First-principles data

Calculations on K₂TlGaSe₆ (Cm, #8) with r²SCAN yield a volume of 30 Å³/atom.
Calculations on Pt₆AlGe (I4̄2m, #121) with MACE-MPA-0 (machine-learned potential) (remark: without LO-TO splitting) yield a highest zone-center phonon frequency of 308 cm-1.
With GGA-PBEsol, we obtain for CuCo₅ (P6̄2m, #189) (remark: without LO-TO splitting) a highest zone-center phonon frequency of 300 cm-1.
Calculations on BeInAlSe₄ (I4̄, #82) with GGA-PBEsol yield an elastic constant C44 of 35.80 GPa, a Poisson's ratio (Hill average) of 0.262, a longitudinal speed of sound in a polycrystal of 4.083 km/s, a transverse speed of sound in a polycrystal of 2.319 km/s, an elastic Debye temperature of 267.6 K and a hole mass (harmonic mean over directions) of 0.346 m_e.
Calculations on BaZn₃Al₄ (P4/mmm, #123) with r²SCAN+SOC yield a formation energy of -0.2 eV/atom.
Calculations on BiAlSb₂S₆ (R3m, #160) with LDA yield a formation energy of -0.7 eV/atom.
With r²SCAN, we obtain for CaTaP2 (R-3m) a volume of 19 Å³/atom.
With r²SCAN+D3(BJ), we obtain for 1T-NbSe₂ (P3̄m1, #164) a volume of 22 Å³/atom. When NbSe2 (P-6m2) is measured, the volume is 21.56 Å³/atom (diffraction).